Computed values

| formula | symmetry | system | functional | remark | volume [A^3/atom] | expt. |
|---|---|---|---|---|---|---|
| ZrCu3 | P63/mmc | - | r2SCAN+SOC | - | 14.5 | - |
| AgInTe2 | I-42m | -0.5% biaxial strain in the (110) plane | r²SCAN | - | 34.8 | unstrained AgInTe2 (I-42d): volume = 33.02 Å³/atom (diffraction) |
| GeBiTe3 | R-3 | +4.5% strain applied along the [1-100] axis | rVV10 | - | 35.1 | - |
| Al3GaN2As2 | Amm2 | - | HSE | - | 15.8 | - |
| Na3H2F | P-3m1 | - | r²SCAN | - | 13.1 | - |
| B2Al2NP3 | C2 | - | HSE | - | 13.2 | - |
| Al3NAs2 | I-4m2 | +1.5% uniaxial strain along [110] | mBEEF | - | 17.7 | - |
| beta-NiAl | - | - | HISS | - | 11.6 | volume = 11.96 Å³/atom (diffraction) |
| MgCdSSe | P3m1 | - | AM05 | - | 25.7 | - |
| NiRhSi4 | P4/mmm | - | DFT-LDA | - | 13.6 | - |
| Ba2ZnSi | Amm2 | - | GGA-PBEsol | - | 31.6 | - |
| LiCo2GaO4 | I-42m | - | GGA-PBEsol | - | 10.9 | - |
| In2Ga2PAs3 | P3m1 | - | PET-MAD-S 1.6 (machine-learned potential) | - | 25.0 | - |
| Cs2MoOI5 | I4mm | - | GGA-PBEsol | not the ground state | 39.9 | - |
| Rh2GaGe | Fm-3m | - | PET-OMat-S (machine-learned potential) | - | 14.3 | - |
| HfZrS4 | C2/m | -1.5% uniaxial strain along [010] | PET-MAD-S 1.6+D3(BJ) (machine-learned potential) | - | 22.8 | - |